Simulation summary

## Eu2CdP2 in Cmc21
r2SCAN+rVV10 results
average Bader volume per Eu atom: 21.0 Å³
average Bader volume per Cd atom: 20.3 Å³
average Bader volume per P atom: 30.8 Å³

## SrCa2F7 in C2/m
hybrid DFT (HSE06) results
theoretical smallest direct band-gap energy E_g,dir: 2.85 eV

## Pd8Sb2As in C2/m
DFT (r2SCAN) results
D(E_F): 0.30 per eV per atom

## HfNb2Sn in P4/mmm
DFT (r2SCAN) results
unscreened Drude plasma energy: 4.23 eV
smallest principal Drude plasma energy ħω_p: 4.16 eV
energy of the lowest plasmon mode: 18.76 eV
solar absorptivity of the opaque material: 40 %
daylight transmittance of a 10 nm film: 17 %
hyperbolic spectral bandwidth Δ(ħω): 0.00 eV

## NaIn2NpCl6 in C2/m
r2SCAN+rVV10 results
cell volume per atom: 29.4 Å3/atom

## La6Ge2RuS14 in P3
DFT (r2SCAN) results
electron effective mass: 1.50 m_0

## CaLaPd2Ge4 in Amm2
DFT (r2SCAN) results
imaginary part of the interband dielectric function at 3 eV: 11
imaginary part of the interband dielectric function at 5 eV: 7.8

## BaSrV4N8 in P-31m
r2SCAN + spin-orbit coupling results
r2SCAN E_g w/ SOC: 1.60 eV

## RbNa2BN2 in I4/mmm
DFT (r2SCAN) results
electron eff. mass (ab plane): 0.36 m_0
electron effective mass along the c axis: 0.56 m_0

## ordered V3In0.25Al0.75 in Pmmm
DFT (r2SCAN) results
theoretical band gap: 0.00 eV

## Ni3AgZn4 in R-3m
DFT (r2SCAN) results
position of the reflectivity dip: 440 nm
reflectance at the dip minimum: 35 %

## K3BiPu3S8 in R-3m
r2SCAN+rVV10 results
DOS at the Fermi level (SOC included): 0.73 per eV per atom

## D03 Ta3W in Fm-3m
DFT (r2SCAN) results
Ta–Ta nearest-neighbor distance: 2.83 angstrom
Ta–W nearest-neighbor distance: 2.83 angstrom

## RbMgBe3F9 in P-6c2
DFT (r2SCAN) results
electron effective mass: 0.62 m_0

## Ca3YS4 in Pmmm
DFT (r2SCAN) results
D(E_F): 0.25 per eV per atom

## Cu2MnGeTe4 in I-42m
r2SCAN+rVV10 results
average Bader volume per Cu atom: 16.8 Å³
average Bader volume per Mn atom: 17.3 Å³
average Bader volume per Ge atom: 21.0 Å³
average Bader volume per Te atom: 36.9 Å³

## C14H10O4N2 in P-1
r2SCAN+rVV10 results
incompressibility: 28 GPa

## Sr(OH)Cl·4H2O in P-1
r2SCAN+rVV10 results
elastic stiffness C24: 0.9 GPa
elastic stiffness C25: -0.7 GPa
elastic stiffness C26: 2.0 GPa
elastic stiffness C34: 0.7 GPa
elastic stiffness C35: -9.2 GPa
elastic stiffness C36: 2.0 GPa

## CsRb3Mg2Sn2 in Pm
r2SCAN shifted to the HSE06 gap results
long-wavelength refractive index: 3.21
high-frequency dielectric constant ε_∞: 10.3
589 nm refractive index: 3.35
long-wavelength birefringence: 0.602
birefringence at a wavelength of 589 nm: 1.537
direct-transition absorption onset at α = 1 × 10⁴ cm⁻¹: 0.88 eV

## MnCoGe in P-62m
DFT (r2SCAN) results
μ_Mn: 3.55 μB
μ_Co: 1.35 μB
experiment: MnCoGe (hexagonal Ni2In-type, P63/mmc): ordered moment 2.4 μB (for Mn, NMR), ordered moment 0.4 μB (for Co, NMR)

## EuCoTeO6 in P-31c
r2SCAN+U shifted to the HSE06 gap results
direct-transition absorption onset at α = 1 × 10⁴ cm⁻¹: 2.77 eV
theoretical absorption edge offset above E_g: 0.02 eV
direct-transition absorption onset at α = 10 × 10⁴ cm⁻¹: 2.81 eV
589 nm absorption coefficient due to k-conserving transitions: 0.00 per μm
ideal PCE at 0.5 μm absorber thickness (direct transitions only): 7.5 %

## SrMnGaP in P4/nmm
r2SCAN+rVV10 results
absorption cross section per particle volume (C_abs/V) for a small sphere immersed in water, 400 to 700 nm: 26 μm²/μm³
absorption cross section per particle volume (C_abs/V) for a small sphere immersed in water, 700 to 1350 nm: 6.3 μm²/μm³

## Li2EuSiO4 in I-42m
DFT (r2SCAN) results
magnetization: 0.92 T

## LaMgAg2 in P63/mmc
DFT (r2SCAN) results
G-modulus: 22.5 GPa
E: 60.0 GPa
lateral contraction ratio ν: 0.33
ρ: 6.53 g/cm3
bulk modulus: 60.2 GPa
Ranganathan–Ostoja-Starzewski anisotropy index: 0.06

## Eu5Sn2As6 in Pbam
r2SCAN+rVV10 results
mean imaginary dielectric constant ε₂ due to interband transitions at wavelengths of 800 to 2500 nm: 11

## C10H6Br2Cl2CuF2N2 in P21/c
r2SCAN+rVV10 results
cell volume per atom: 13.2 Å3/atom

## Y2Pd5Ge2 in P4/mmm
DFT (r2SCAN) results
ρλ figure of merit along the worst transport axis: 29.0 ×10⁻¹⁶ Ω m²

## Ca3ZnIn in Cmcm
DFT (r2SCAN) results
V_zz at the Zn nucleus: -0.54 ×10²¹ V/m²
zinc electric field gradient (EFG) asymmetry parameter: 0.04
Zn quadrupolar coupling magnitude: 1.60 MHz
highest ν_NQR(Zn): 0.479 MHz
V_zz at the In nucleus: 2.05 ×10²¹ V/m²
indium electric field gradient (EFG) asymmetry parameter: 0.10

## C13H11Br2NO3S2 in P-1
r2SCAN+rVV10 results
electron effective mass at 5° from the b axis: 3.9 m_0
electron mass 12° off the [10−1] direction: 24 m_0
electron mass 16° off the [101] direction: 41 m_0

## La3ScMg2 in P4/mmm
DFT (r2SCAN) results
theoretical band gap: 0.00 eV

## In2TeCl in Pmmn
r2SCAN+rVV10 results
ρλ figure of merit along the worst transport axis: 115 ×10⁻¹⁶ Ω m²

## C28H36N2 in P-1
hybrid DFT (HSE06) results
theoretical band gap: 5.23 eV